Compound & Space group & System & observed & Theory & Remark & Result \\
\hline
Ag5SbS4 & Cmc21 & P substituting for Sb, 1 in 4 & undoped Ag5SbS4 (stephanite, Cmc21): band gap 1.6 eV & DFT-PBEsol & - & calculated largest eigenvalue gap in the neighborhood of the Fermi level 0.662 eV; calculated ε(lowest unoccupied) − ε(highest occupied) 0.662 eV \\
ordered Cd$_{0.125}$Zn$_{0.875}$S$_{0.75}$Te$_{0.25}$ & No. 156 & neutral interstitial zinc, periodic cell with 48 atoms & - & DFT (LDA) & - & calculated largest eigenvalue gap in the neighborhood of the Fermi level 0.206 eV; calculated ε(lowest unoccupied) − ε(highest occupied) 0.206 eV \\
ordered Ga$_{0.4}$Al$_{0.6}$As$_{0.2}$Sb$_{0.8}$ & No. 1 & - & - & hybrid DFT (HSE06) & - & calculated largest eigenvalue gap in the neighborhood of the Fermi level 1.120 eV; calculated ε(lowest unoccupied) − ε(highest occupied) 1.120 eV \\
ZnHg$_2$Cd$_3$Te$_6$ & No. 1 & neutral zinc-on-cadmium antisite defect (site 2 of 3), periodic cell with 36 atoms & - & MN12-SX & - & calculated largest eigenvalue gap in the neighborhood of the Fermi level 1.064 eV; calculated ε(lowest unoccupied) − ε(highest occupied) 1.064 eV \\
sinoite (disilicon dinitride oxide) & - & cobalt-for-silicon substitution, substituted fraction x = 1/16 & - & MS1 & - & calculated largest eigenvalue gap in the neighborhood of the Fermi level 3.016 eV; calculated ε(lowest unoccupied) − ε(highest occupied) 0.825 eV \\
ordered Mg$_{0.2}$Cd$_{0.4}$Hg$_{0.4}$Te & No. 22 & - & - & PBE0+SOC & - & calculated largest eigenvalue gap in the neighborhood of the Fermi level 1.295 eV; calculated ε(lowest unoccupied) − ε(highest occupied) 1.295 eV \\
GaAl4PAs4 & Cm & - & - & hybrid DFT (HSE06) & - & calculated largest eigenvalue gap in the neighborhood of the Fermi level 2.097 eV; calculated ε(lowest unoccupied) − ε(highest occupied) 2.097 eV \\
BaGa2Se2Te2 & Cccm & neutral Te-on-Ga antisite, 42-atom cell & - & DFT (r2SCAN) & - & calculated largest eigenvalue gap in the neighborhood of the Fermi level 0.485 eV; calculated ε(lowest unoccupied) − ε(highest occupied) 0.000 eV \\
ordered In$_{0.5}$Ga$_{0.5}$BAs$_2$ & No. 1 & neutral gallium-on-indium antisite defect, periodic cell with 32 atoms & - & DFT-PBEsol & - & calculated largest eigenvalue gap in the neighborhood of the Fermi level 0.200 eV; calculated ε(lowest unoccupied) − ε(highest occupied) 0.200 eV \\
ScSr$_2$SbO$_6$ & No. 87 & - & - & DFT-PBEsol & - & calculated largest eigenvalue gap in the neighborhood of the Fermi level 3.738 eV; calculated ε(lowest unoccupied) − ε(highest occupied) 3.738 eV \\
kesterite copper zinc germanium sulfide & No. 82 & ruthenium-for-germanium substitution, substituted fraction x = 1/4 & undoped Cu2ZnGeS4 (kesterite, I-4): band gap 1.85 eV (direct) & r²SCAN+D3(BJ)-ATM & - & calculated largest eigenvalue gap in the neighborhood of the Fermi level 0.556 eV; calculated ε(lowest unoccupied) − ε(highest occupied) 0.556 eV \\
ordered ZnS$_{0.25}$Se$_{0.75}$ & No. 156 & - & - & GW (G0W0 from r²SCAN) & - & calculated largest eigenvalue gap in the neighborhood of the Fermi level 2.683 eV; calculated ε(lowest unoccupied) − ε(highest occupied) 2.683 eV \\
MoSTe & No. 62 & selenium-for-sulfur substitution, substituted fraction x = 1/8 & - & DD-r²SCANH & - & calculated largest eigenvalue gap in the neighborhood of the Fermi level 1.222 eV; calculated ε(lowest unoccupied) − ε(highest occupied) 1.222 eV \\
Ru$_3$Ta$_2$Si$_2$ & No. 160 & - & - & DD-RSH-CAM & - & calculated largest eigenvalue gap in the neighborhood of the Fermi level 0.648 eV; calculated ε(lowest unoccupied) − ε(highest occupied) 0.648 eV \\
wurtzite-derived beryllium silicon nitride & - & rhodium-for-silicon substitution, substituted fraction x = 1/8 & - & hybrid DFT (HSE06) & - & calculated largest eigenvalue gap in the neighborhood of the Fermi level 2.609 eV; calculated ε(lowest unoccupied) − ε(highest occupied) 1.783 eV; total spin magnetic moment of the cell 1 Bohr magnetons; largest local magnetic moment (spin contribution) 0.448 Bohr magnetons \\
zircon scandium vanadate & - & - & optical gap 3.49 eV (77 K, lowest band of the luminescence excitation spectrum) & M08-HX & - & calculated largest eigenvalue gap in the neighborhood of the Fermi level 7.655 eV; calculated ε(lowest unoccupied) − ε(highest occupied) 7.655 eV \\
ordered Mg$_{0.375}$Cd$_{0.5}$Zn$_{0.125}$O & No. 25 & - & - & DFT-PBEsol & - & calculated largest eigenvalue gap in the neighborhood of the Fermi level 0.513 eV; calculated ε(lowest unoccupied) − ε(highest occupied) 0.513 eV \\
InNaRb$_2$I$_4$ & No. 10 & zinc-for-indium substitution, substituted fraction x = 1/4 & - & hybrid DFT (HSE06) & - & calculated largest eigenvalue gap in the neighborhood of the Fermi level 1.277 eV; calculated ε(lowest unoccupied) − ε(highest occupied) 1.093 eV; total spin magnetic moment of the cell 1 Bohr magnetons; largest local magnetic moment (spin contribution) 0.557 Bohr magnetons \\
Fe$_2$YO$_4$ & No. 12 & neutral yttrium vacancy defect, periodic cell with 28 atoms & - & HISS & - & calculated largest eigenvalue gap in the neighborhood of the Fermi level 2.306 eV; calculated ε(lowest unoccupied) − ε(highest occupied) 0.034 eV; total spin magnetic moment of the cell 1 Bohr magnetons; largest local magnetic moment (spin contribution) 3.982 Bohr magnetons \\
Al$_3$GaIn$_2$Sb$_6$ & No. 115 & - & - & hybrid DFT (HSE06) & - & calculated largest eigenvalue gap in the neighborhood of the Fermi level 1.136 eV; calculated ε(lowest unoccupied) − ε(highest occupied) 1.136 eV \\
ordered Si$_{0.5}$Ge$_{0.2}$Sn$_{0.3}$ & No. 44 & - & - & hybrid DFT (HSE06) & - & calculated largest eigenvalue gap in the neighborhood of the Fermi level 0.485 eV; calculated ε(lowest unoccupied) − ε(highest occupied) 0.485 eV \\
ordered CuIn$_{0.5}$Ga$_{0.5}$O$_2$ & No. 44 & sulfur-for-oxygen substitution (site 4 of 4), substituted fraction x = 1/16 & - & PBEsol0 & - & calculated largest eigenvalue gap in the neighborhood of the Fermi level 2.648 eV; calculated ε(lowest unoccupied) − ε(highest occupied) 2.648 eV \\
bismuth oxyselenide & No. 139 & ruthenium-for-bismuth substitution, substituted fraction x = 1/18 & - & r²SCANh & doubtful: the run may have ended in a false, metastable or unconverged electronic or spin state & calculated largest eigenvalue gap in the neighborhood of the Fermi level 0.652 eV; calculated ε(lowest unoccupied) − ε(highest occupied) 0.000 eV; total spin magnetic moment of the cell 1 Bohr magnetons; largest local magnetic moment (spin contribution) 1.133 Bohr magnetons \\
TiZr$_2$GeO$_8$ & No. 1 & - & - & AM05 & - & calculated largest eigenvalue gap in the neighborhood of the Fermi level 2.986 eV; calculated ε(lowest unoccupied) − ε(highest occupied) 2.986 eV \\